Calculated properties

At the HSE06@PBE level, a sheet of BiInSb4Te9 (+1.6% biaxial strain in its plane) shows a calculated E$_{g}$ (direct) of 1.094 eV.

At the MACE-MPA-0 (machine-learned potential) level, KIn$_{2}$CP in No. 99 (-1.5% biaxial strain in the (110) plane) shows a cell volume per atom of 26 Å^3/atom.

According to GW (G0W0 from PBE), PbHgTe$_{2}$ in No. 156 has a calculated E$_{g}$ (direct) of 0.758 eV.

At the LDA level, SiCO4 in P21 (+1.6% biaxial strain in the (010) plane) shows an elastic strain energy of 2.994 meV per atom and an average in-plane normal stress (+ tensile, − compressive) of 3.003 GPa.

According to PBE+D3(BJ), Ga₄TeSeS₂ in P3m1, No. 156 (under biaxial strain of -0.8% in the (0001) plane) has an elastic strain energy of 1.233 meV per atom and an average in-plane normal stress (+ tensile, − compressive) of -0.916 GPa.

At the GGA-PBEsol level, ZnCdSi$_{2}$O$_{6}$ in No. 8 (+1.5% biaxial strain in the (010) plane) shows a cell volume per atom of 10 Å^3/atom.

At the GGA-PBEsol level, ZrS$_{2}$ in No. 122 shows a ρ of 2.952 g cm⁻³, a mean nearest-neighbour (NN) spacing of 2.402 angstrom, a lattice parameter a of 5.733 angstrom, a c of 10.64 angstrom and an avg. NN distance at the Zr site (4 neighbors) of 2.402 angstrom. Experiment gives ZrS2 (hexagonal, P-3m1) a density of 3.87 g/cm³.

According to LDA, hcp Ag has a cell volume per atom of 16 Å^3/atom. When it is measured, the volume is 17.81 Å³/atom (diffraction).